Formula & Space group & System & Functional & Mean atomic volume [A^3/atom] & lab value \\
\hline
chalcopyrite zinc silicon arsenide & I$\bar{4}$2d & - & PET-OMat-S (machine-learned potential) & 22.2 & - \\
InGa$_{5}$N$_{3}$Sb$_{3}$ & Cm & - & LDA & 19.3 & - \\
Ge2ZrTiO6 & I4mm & - & r²SCAN & 13.4 & - \\
FeWN2 & P-6m2 & - & GGA-PBEsol & 9.3 & - \\
Ba$_{2}$TiTaO$_{6}$ & P4/mmm & - & MACE-MPA-0 (machine-learned potential) & 13.8 & - \\
Ba$_{2}$BiNbO$_{6}$ & Amm2 & - & GGA-PBEsol & 16.7 & - \\
lead zirconate & Amm2 & - & vdW-DF-cx & 14.6 & volume 14.36 Å³/atom (diffraction) \\
tungsten disulfide & P6$_{3}$/mmc & uniaxial strain ∥ [1$\bar{1}$00]: +0.75% & PET-OMat-S+D3(BJ) (machine-learned potential) & 17.7 & unstrained WS2 (P63/mmc): volume 17.68 Å³/atom (diffraction) \\
4H-Ge & P63/mmc & - & PET-OMAD-S (machine-learned potential) & 22.8 & Ge (Fd-3m): volume 22.64 Å³/atom (298 K, diffraction) \\
KNi$_{2}$PBr & I4mm & at 4 GPa & GGA-PBE & 18.9 & - \\
ordered CuCl$_{0.5}$Br$_{0.5}$ & P3m1 & (0001) plane strained biaxially by +0.8% & GFN1-xTB (tight binding) & 22.8 & - \\
Au$_{2}$In$_{3}$Sb & R3m & - & GGA-PBEsol & 23.9 & - \\
ordered Mg$_{0.625}$Zn$_{0.375}$O & R3m & (0001) plane strained biaxially by -1.5% & rigid-ion Morse (force field) & 9.2 & - \\
ScLuIn$_{2}$O$_{6}$ & I$\bar{4}$2m & - & GGA-PBEsol & 12.7 & - \\
MoFe$_{2}$B$_{4}$ & Immm & - & GGA-PBEsol & 8.1 & volume 8.47 Å³/atom (diffraction) \\
Sn3Ge4Si3 & Cm & +3% biaxial strain in the (11-20) plane & r²SCAN & 26.5 & - \\
CrO3 & Ama2 & - & PBE+rVV10L & 15.1 & volume 14.71 Å³/atom (diffraction) \\
Ge$_{5}$C$_{3}$ & P$\bar{4}$3m & uniaxial strain ∥ [001]: +1% & GGA-PBE & 14.9 & - \\
CaFeOs2C4 & Cmcm & - & GGA-PBE & 10.4 & - \\
K$_{3}$ClI$_{2}$ & P$\bar{3}$m1 & - & MACE-MPA-0 (machine-learned potential) & 41.1 & - \\
AgBiO2 & C2/m & +1.2% uniaxial strain along [001] & GGA-PBEsol & 18.1 & - \\
MgAl$_{2}$HfO$_{6}$ & I$\bar{4}$2m & - & MACE-MPA-0 (machine-learned potential) & 9.7 & - \\
Hf$_{4}$NiAs & P4/mcc & - & GGA-PBE & 18.7 & - \\
GaAlP2 & P3m1 & - & GGA-PBEsol & 20.3 & - \\
Ge7Si3 & R3m & +0.8% biaxial strain in the (10-10) plane & GFN1-xTB (tight binding) & 23.9 & - \\
Cs2PbSnCl6 & P4/m & -3% uniaxial strain along [110] & GGA-PBE & 35.5 & - \\
TaSi & P6$_{3}$/mmc & at 3 GPa & optB88-vdW & 20.5 & - \\
ordered MoSe$_{1.75}$Te$_{0.25}$ & Pm & (001) plane strained biaxially by +1.5% & SevenNet-0+D3(BJ) (machine-learned potential) & 21.1 & - \\
ordered Si$_{0.5}$Ge$_{0.5}$ & R$\bar{3}$m & - & LDA & 20.9 & - \\
Sr$_{3}$AsBi & Pm$\bar{3}$m & at 4.5 GPa & r²SCAN & 35.7 & - \\
LiAgB2Si2 & P-3m1 & at 4.5 GPa & BLYP & 13.8 & - \\
Zn$_{6}$WO$_{8}$ & Fm$\bar{3}$m & at 8 GPa & LDA & 9.9 & - \\